First-principles data

According to HSE06, Rb<sub>3</sub>TeF (No. 221) ((001) plane strained biaxially by +2%) (remark: without LO-TO splitting) has a highest-frequency Γ mode without LO–TO splitting of 189 1/cm. At the HSE06 level, KCuH<sub>2</sub> (No. 12) shows a theoretical band gap E<sub>g</sub> of 2.2 eV. According to HSE06, K<sub>2</sub>NaBi (No. 194) ((0001) plane strained biaxially by -2%) has a theoretical E<sub>g</sub> (direct) of 0.396 eV, a strain energy per atom of 3.688 meV/atom and a ⟨σ<sub>∥</sub>⟩ (tension positive) of -0.769 GPa. At the r²SCAN+D3(BJ) level, BeZn<sub>3</sub>O<sub>4</sub> (No. 121) shows a ΔE<sub>f</sub> of -1.9 eV/atom. According to AM05, ScNbO<sub>4</sub> (No. 216) (remark: doubtful) has an orientationally averaged effective hole mass (harmonic average) of 1.780 mₑ. According to PBEsol, ordered GaAs<sub>0.4</sub>Sb<sub>0.6</sub> (No. 44) has a volume per atom of 26 Å³/atom. At the r²SCAN level, Hf3NbC4 (Pm-3m) (on the lattice of Hf3ZrC4) shows a N(E) within ~0.2 eV of E<sub>F</sub> of 0.186 states/eV per atom. According to TASK, InGa<sub>4</sub>BP<sub>6</sub> (No. 156) has a theoretical E<sub>g</sub> (direct) of 0.702 eV. At the r²SCAN level, Cs2HfCl4Br2 (I4/mmm) shows a static ε<sub>r</sub> of 6. According to HSE12, Sc4AsS3 (I4/mmm) has a volume per atom of 18 Å³/atom. At the MACE-MPA-0 (machine-learned potential) level, Hf<sub>2</sub>CoZnGe<sub>2</sub> (No. 156) shows a minimum optical phonon frequency ω<sub>min</sub> at the Γ point (imaginary modes negative) of 97.40 1/cm. According to r²SCAN, Al2AsSb (Pmn21) (at 6 GPa) (remark: without LO-TO splitting) has a highest-frequency Γ mode without LO–TO splitting of 395 1/cm. According to r²SCAN, CuAlTe<sub>2</sub> (No. 122) has a theoretical band gap E<sub>g</sub> of 1.7 eV. Experimentally, CuAlTe2 (I-42d) has a band gap of 2.06 eV. According to r²SCAN, Mg2SeTe (P4/mmm) has a volume per atom of 23 Å³/atom. According to SevenNet-0 (machine-learned potential), Hf<sub>2</sub>Mn<sub>3</sub>Ir (No. 166) (remark: not the ground state; doubtful: it relaxed to a cell whose proportions differ from the given one's by over 8%) has a ΔE<sub>f</sub> of -0.4 eV/atom. According to PBEsol, ZrIr<sub>7</sub> (No. 225) has a volume per atom of 15 Å³/atom. At the PET-OMat-S (machine-learned potential) level, ordered Mg<sub>0.5</sub>Hg<sub>0.5</sub>Se (No. 115) ((001) plane strained biaxially by +3.6%) (remark: without LO-TO splitting) shows a highest-frequency Γ mode without LO–TO splitting of 258 1/cm. At the SCAN level, Ag<sub>2</sub>SrI<sub>4</sub> (No. 12) shows an average electron effective mass of 0.30 mₑ. At the r²SCAN+SOC level, CaHfTiPt<sub>2</sub> (No. 119) shows a volume per atom of 21 Å³/atom. According to HSE06, LaInAl (No. 194) (remark: doubtful: it relaxed to a cell whose proportions differ from the given one's by over 8%) has a volume per atom of 26 Å³/atom. According to optB86b-vdW, IrRh7 (Fm-3m) has a N(E) within ~0.2 eV of E<sub>F</sub> of 1.336 states/eV per atom. At the SevenNet-0 (machine-learned potential) level, NiGe<sub>2</sub> (No. 225) shows a bulk modulus B of 100 GPa. At the r²SCAN level, ordered Mg<sub>0.8</sub>Zn<sub>0.2</sub>O (No. 139) (external pressure of 3 GPa) shows a ΔV/V of -1.645 %. At the PBEsol level, orthorhombic Ta<sub>3</sub>N<sub>5</sub> ((010)-plane biaxial strain: +2.25%, cell clamped out of plane) shows a strain energy per atom of 22.44 meV/atom and a ⟨σ<sub>∥</sub>⟩ (tension positive) of 12.01 GPa.